| compound | symmetry | case | method | remark | result | observed |
|---|---|---|---|---|---|---|
| hexagonal tungsten monocarbide | - | - | PBE+D3 | - | a-axis lattice constant 2.902 Å; cell parameter along the c axis 2.832 Å | a = 2.906, c = 2.837 Å (WC type) |
| A15 Nb3Sn | Pm-3n | - | PBEsol | - | net magnetic moment μ 0.00 Bohr magnetons per atom | - |
| lacunar spinel GaMo4S8 | F-43m, No. 216 | - | HSEsol | - | computed minimum direct band gap 0.79 eV | - |
| FeB-type lanthanum monosilicide | Pnma, No. 62 | - | PBEsol | - | a-axis lattice constant 8.358 Å; cell length b 3.963 Å; cell parameter along the c axis 5.982 Å | a = 8.392, b = 3.999, c = 6.062 Å (X-ray diffraction, on the paper's own axes) |
| rock salt titanium mononitride | Fm-3m, No. 225 | - | OFR2 | - | atomic volume 9.4 Å3/atom | volume 9.49 Å³/atom (diffraction) |
| PrPt2 | Fd-3m, No. 227 | - | r2SCAN0 | - | a-axis lattice constant 7.748 Å | a = 7.709 Å |
| Ba3InS4Cl | I4/mcm | on the r2SCAN+rVV10 structure | r2SCAN+rVV10 with independent particles and HSE06's gap, where absorption reaches 1 per μm | by direct transitions alone, 0.54 eV above the indirect gap | computed optical bandgap 4.40 eV | - |
| Ba4Ge3S9Cl2 | P63 | on the r2SCAN+rVV10 structure | G0W0 and the Bethe-Salpeter equation, for the lowest exciton, which may be dark or indirect | - | computed optical bandgap 3.92 eV | band gap 2.91 eV (hexagonal) |
| GdFeO3-type O3TiY | - | - | PBEsol | - | net magnetic moment μ 0.20 Bohr magnetons per atom | saturation moment per atom 0.168 μB (orthorhombic GdFeO3-type perovskite, single crystal, 5 K, SQUID magnetometry) |
| aluminium antimonide | F-43m, No. 216 | - | r2SCAN | - | atomization energy per atom 3.34 eV per atom | cohesive energy 3.52 eV per atom |
| D023 zirconium trialuminide | - | - | HSE06 | - | a-axis lattice constant 4.001 Å; cell parameter along the c axis 17.232 Å | a = 4.009, c = 17.261 Å (diffraction) |
| alpha-manganese(II) molybdate | - | - | RPBE | - | atomic volume 15.2 Å3/atom | volume 14.23 Å³/atom (diffraction) |
| cotunnite-type SnCl2 | Pnma | - | rVV10 | - | E_f -1.26 eV per atom | formation enthalpy -325.1 kJ/mol, or -1.123 eV/atom (298 K) |
| Ba2GaTe5Y | Cmc2_1, No. 36 | - | RPBE | - | a-axis lattice constant 4.549 Å; cell length b 21.098 Å; cell parameter along the c axis 14.466 Å | a = 4.441, b = 20.035, c = 14.053 Å (153 K, diffraction, on the paper's own axes) |
| copper iron diselenide | P-42m, No. 111 | - | r2SCAN+D3 | D3 may have made this false; in its own antiferromagnetic order | net magnetic moment μ 0.00 Bohr magnetons per atom | - |
| klockmannite copper monoselenide | P6_3/mmc, No. 194 | - | BLYP | - | a-axis lattice constant 4.111 Å; cell parameter along the c axis 18.080 Å | a = 3.94, c = 17.25 Å (covellite type (B18)) |